Calculated properties

L10 AuCu (P4/mmm), uniaxially strained by -0.8% along [110] | rev-vdW-DF2 | near-Fermi-level density of states (DOS, window half-width ≈ 0.2 eV): 0.292 states/eV per atom | strain energy: 0.140 meV per atom | σ (uniaxial, tension positive): -0.558 GPa
C6H4FNO2 (P1), 2 GPa | r2SCAN+D3(BJ) | a-axis length: 3.480 Å | unit-cell parameter b: 6.402 Å | unit cell dimension c: 6.281 Å | theoretical density: 1.908 g/cm3 | nearest-neighbor distance averaged over all atoms: 1.174 Å | mean first-shell distance ⟨R⟩ for the F site: 1.330 Å
Mg4Ni3Pd3Ta2 (P4/mmm), using the Mg4Ta2Pd3Pt3 cell parameters | PET-OMat-S (machine-learned potential) | G_Hill: 31.62 GPa | polycrystalline Young's modulus (Hill): 83.41 GPa | C11: 105.2 GPa | C12: 44.45 GPa | C13: 75.72 GPa | C33: 107.3 GPa
BaPRu2Si (I4mm), uniaxially strained by -2% along [001] | r2SCAN+SOC | near-Fermi-level density of states (DOS, window half-width ≈ 0.2 eV): 0.398 states/eV per atom | strain energy: 1.400 meV per atom | σ (uniaxial, tension positive): -1.220 GPa
Cd4STe4Zn (Cm) | PET-OMAD-S (machine-learned potential) | E_f: -0.42 eV atom⁻¹
PtS6Se2Zr3 (R-3m), uniaxially strained by -1.6% along [0001] | HSE | calculated minimum direct band gap: 1.081 eV | strain energy: 1.416 meV per atom | σ (uniaxial, tension positive): -1.147 GPa
BrCl3Cs2Ge (I4mm), using the Cs2SnCl3Br cell parameters | GGA-PBEsol | electron band mass: 0.32 m_e
AlCHf2 MAX phase (P63/mmc) | PET-MAD-S 1.6 (machine-learned potential) | E_f: -0.80 eV atom⁻¹
CdCu2Ga2S6Zn (P1), (001) plane strained biaxially by +2.4%, remaining dimensions unchanged | GGA-PBEsol (remark: doubtful: the gap is so narrow that the bands may be inverted) | electron band mass: 0.09 m_e
Fe2NiPd3Pt2 (Amm2) | SOGGA | near-Fermi-level density of states (DOS, window half-width ≈ 0.2 eV): 1.046 states/eV per atom | degree of spin polarisation around EF: -36.97 % | maximum atom-resolved spin moment: 2.921 μ_B
Mn2Ni3Pd (P2/m) | DFT-LDA | magnetization M: 1.50 μ_B/atom
CoFe4Ni3 (P4mm), +1% (100) biaxial strain | MEAM (force field) | average volume per atom: 11.6 Å³ per atom
B2NSb, 2D sheet, in-plane strain: +0.75%, biaxial | LAK | E_vac − E_CBM: 4.24 eV
HgS4Sn2Zn (Cm) | GGA-PBEsol | E_f: -0.41 eV atom⁻¹
O6Pd2Ti (P-31m), using the ZrPd2O6 cell parameters | MACE-MPA-0+D3(BJ) (machine-learned potential) | G_Hill: 73.87 GPa | polycrystalline Young's modulus (Hill): 187.3 GPa | C11: 255.3 GPa | C12: 88.57 GPa | C13: 89.08 GPa | C33: 182.0 GPa
GaBPAs (R3m), +2.4% biaxial strain in the (0001) plane, other dimensions held | GW (G0W0@r2SCAN) | calculated energy gap: 1.62 eV
Ba4Bi2S (I4/mmm), 1.5 GPa | HSE | average volume per atom: 42.6 Å³ per atom
MgLuCu2 (Fm-3m) | PBEsol+U+SOC | near-Fermi-level density of states (DOS, window half-width ≈ 0.2 eV): 0.664 states/eV per atom
NbP2Zr (P-6m2), 5 GPa | r²SCAN | near-Fermi-level density of states (DOS, window half-width ≈ 0.2 eV): 0.613 states/eV per atom | average electron speed at the Fermi level: 3.708 10⁵ m/s
Cd2Pb3Te5 (R-3m) | AM05 (remark: doubtful: it includes the strain energy of another functional's geometry) | E_f: -0.32 eV atom⁻¹
lead metastannate (I4/mcm) | r²SCAN | average volume per atom: 13.5 Å³ per atom; vs expt.: PbSnO3 (Fd-3m): volume 15.39 Å³/atom (diffraction)
CuHgInTe3 (Cm) | r²SCAN | a-axis length: 14.89 Å | unit-cell parameter b: 4.483 Å | unit cell dimension c: 6.354 Å | theoretical density: 6.595 g/cm3 | nearest-neighbor distance averaged over all atoms: 2.658 Å | cell angle beta (conventional cell): 115.3 degrees
AlCo3Ru3 (R3m), uniaxially strained by -2.4% along [0001] | PBEsol+DMFT (remark: not the ground state) | maximum PM-phase persistent d-shell moment: 0.780 μ_B | max. d-shell μ_inst: 1.642 μ_B | mass enhancement m*/m: 1.833
BiFeTe (P21/c), using the FeSbTe cell parameters | GGA-PBEsol | calculated energy gap: 0.24 eV